Simulation summary

| crystal | symmetry | system | method | result | experiment |
|---|---|---|---|---|---|
| ordered Mg0.5Cd0.5Se | P-4m2 | - | strained cells' stresses (r2SCAN+rVV10) | longitudinal modulus used as AMSET input 73 GPa | - |
| lithium tetracyanoborate (LiBC4N4) | P-43m | - | r2SCAN | K0 30 GPa | - |
| Y2Ba2O5 | Pbam | - | r2SCAN | D_calc 5.47 g/cc; energy relative to competing phases 51 meV/atom; cohesive energy (E_coh) 6.30 eV atom⁻¹ | - |
| (C5H5NBr)(BF4) | C2/c | - | HSE06 | calculated Eg (direct) 4.88 eV | - |
| In4ScLi3 | R-3m | (01-15) surface | r2SCAN | surface energy 0.81 J/m² | - |
| YLa3O6 | R-3 | - | HSE06 | magnetic moment per atom 0.00 μB/atom | - |
| GaGe2Sb | I-42d | - | r2SCAN | volume per atom 26.0 A^3/atom | - |
| GaHg2AgSe4 | I-42m | - | HSE06 | calculated Eg (direct) 0.56 eV | - |
| CrCuSbO6 | P4_2nm | - | Boltzmann equation in r2SCAN+U | wave-like tunneling fraction of the lattice thermal conductivity at room temperature from the Boltzmann transport equation with r2SCAN+U 2.92 %; mode-averaged phonon linewidth normalized by frequency at room temperature in r2SCAN with a Hubbard U correction 1.3 % | - |
| beta-AgVO3 | Cm | - | a learned potential, harmonic, on a structure that the potential relaxed and DFT didn't | lowest zone-center optical phonon frequency (MLIP, imaginary shown as negative) 49 cm⁻¹; highest zone-centre mode wavenumber from an ML force field neglecting LO/TO splitting 917 cm⁻¹; minimum phonon frequency over cell-doubling q-points with a machine-learned interatomic potential (negative values denote imaginary frequencies) 19 cm⁻¹; imaginary soft-mode frequency from an ML potential (most negative value, 0 if none) 0 cm⁻¹; maximum phonon frequency (machine-learning potential) 931 cm⁻¹; mean phonon frequency ⟨ω⟩ (MLIP) 345 cm⁻¹ | highest zone-centre phonon 947 cm⁻¹ (powder, 295 K, Raman spectroscopy) |
| CdK2GeS4 | I-42m | - | a learned potential, harmonic, on a structure that the potential relaxed and DFT didn't | lowest zone-center optical phonon frequency (MLIP, imaginary shown as negative) 76 cm⁻¹; highest zone-centre mode wavenumber from an ML force field neglecting LO/TO splitting 393 cm⁻¹; minimum phonon frequency over cell-doubling q-points with a machine-learned interatomic potential (negative values denote imaginary frequencies) 38 cm⁻¹; imaginary soft-mode frequency from an ML potential (most negative value, 0 if none) 0 cm⁻¹; maximum phonon frequency (machine-learning potential) 418 cm⁻¹; mean phonon frequency ⟨ω⟩ (MLIP) 188 cm⁻¹ | - |
| Cu2CaO4 | I4_1/a | - | derived from AMSET without the carriers' screening of phonons (r2SCAN's bands fitted to HSE06's, with spin-orbit coupling), and from the phonons' Boltzmann equation (r2SCAN+rVV10) | n-type zT_max at 600 K with κ_lat extrapolated from 300 K 0.056 | - |
| Cu2AgSbTe4 | I-42m | (102) surface | r2SCAN+rVV10 | electron work function 5.20 eV | - |
| CZTS (Cu2ZnSnS4) | Pmn2_1 | temperature: 600, bands: hse06, carriers: holes, doping: 19 | AMSET without the carriers' screening of phonons (r2SCAN's bands fitted to HSE06's, with spin-orbit coupling) | Seebeck coefficient calculated with AMSET at 600 K and a hole concentration of 10¹⁹ cm⁻³ 441 μV K⁻¹; ratio of the maximum p-type power factor along the best axis to the worst-axis power factor at the same carrier concentration (AMSET, 600 K) 1.6 | - |
| BeAs2 | I4122 | - | AMSET without the carriers' screening of phonons (r2SCAN's bands fitted to HSE06's, with spin-orbit coupling) | fraction of electron scattering due to polar phonons in the pure crystal at 600 K 76 %; best-to-worst-axis S²σ ratio at 600 K from AMSET, at the electron concentration that maximizes the best-axis S²σ 1.8; AMSET-calculated best-axis power factor (PF) at 600 K, maximized over electron concentration 186.0 μW/(cm K²); electrical conductivity at an electron concentration of 10¹⁹ cm⁻³ and 600 K (AMSET) 159 S/cm; AMSET-calculated mobility at 600 K for an electron concentration of 10¹⁹ cm⁻³ 99 cm2/V·s | - |
| MnCd3Te4 | Pmm2 | - | HSE06 | magnetic moment per atom 0.00 μB/atom | - |
| TiHoSi | P4/nmm | - | r2SCAN | heat of formation -0.74 eV atom⁻¹ | - |
| Ir4Fe3 | I4/mmm | (105) surface | r2SCAN | surface energy 2.57 J/m² | - |
| Co9ZrHf2 | R-3m | - | r2SCAN | magnetic moment per atom 0.93 μB/atom | - |
| sulvanite-type copper vanadium selenide | - | - | HSE06 | calculated Eg (direct) 2.00 eV | - |
| ZnMoO4 | P2/c | - | HSE06 | calculated Eg (direct) 3.57 eV; calculated band gap in the presence of spin-orbit coupling 3.56 eV | optical gap 3.17 eV (at an unstated temperature, by optical absorption, on a powder of microcrystals), band gap 3.22 eV (wolframite) |
| ordered SnSe0.5S0.5 | Pmc2_1 | - | r2SCAN+rVV10 | rigidity modulus 21 GPa; Young's modulus 51 GPa | - |
| InTa8C4 | C2/m | - | r2SCAN | minimum over directions of the r2SCAN phonon-limited resistivity ρ at room temperature 42.47 μΩ·cm | - |
| Zr5Mg2O12 | P-1 | - | r2SCAN | clamped-ion permittivity ε∞ computed with the r2SCAN functional 4.37 | - |
| Rh3Sc2Ge5 | C2/c | - | r2SCAN | volume per atom 16.9 A^3/atom | - |
| ordered Mg0.25Zn0.75S | P-43m | - | r2SCAN+rVV10 | highest principal lattice thermal conductivity (LTC) at room temperature from an r2SCAN phonon BTE calculation 20.81 W/(m K) | - |
| Y2O2(O2) | P-3m1 | - | r2SCAN | heat of formation -3.11 eV atom⁻¹ | - |
| EuBr2 | Fm-3m | - | r2SCAN | K0 32 GPa | - |
| ordered MgSn0.5Si0.5As2 | I-4 | - | Boltzmann equation in r2SCAN | off-diagonal share of the lattice thermal conductivity at room temperature from r2SCAN Boltzmann transport 0.39 %; κL,max/κL,min at room temperature (r2SCAN, BTE) 1.01; 300 K lattice thermal conductivity (LTC) in the lowest-κ direction from r2SCAN Boltzmann transport calculations 14.23 W/(m K); mean fractional phonon linewidth at room temperature from r²SCAN Boltzmann transport calculations 0.64 %; mean phonon thermal conductivity at room temperature calculated with the r2SCAN functional 14.3 W/(m K) | - |
| D022 Ga3Ta | - | - | r2SCAN | minimum over directions of the r2SCAN phonon-limited resistivity ρ at room temperature 24.88 μΩ·cm; maximum-to-minimum directional resistivity ratio from the r²SCAN functional 1.16; phonon-limited resistivity at 77 K from the Ziman formula (r2SCAN) 4.12 μΩ·cm; temperature coefficient of the phonon-limited resistivity at room temperature in r2SCAN 0.361 % per K; Drude relaxation time at room temperature (r2SCAN) 30.7 fs; intraband plasma energy at the r2SCAN level 2.47 eV | - |
| Mg2Si2As3P | C2 | - | r2SCAN+rVV10 | K0 70 GPa | - |
| ordered AgGaSe0.5S1.5 | C2 | - | AMSET without the carriers' screening of phonons (r2SCAN's bands fitted to HSE06's, with spin-orbit coupling) | hole mobility at 600 K (AMSET) 7 cm2/V·s; AMSET power factor S²σ at optimal hole doping at 600 K 7.0 μW/(cm K²); Seebeck coefficient calculated with AMSET at 600 K and a hole concentration of 10¹⁹ cm⁻³ 447 μV K⁻¹; maximum p-type thermoelectric figure of merit at 600 K (assumed κL) 0.32; AMSET hole mobility along the second-best axis at 600 K 6 cm2/V·s; Fröhlich scattering rate for holes in the pristine material at 600 K 201.2 per ps | - |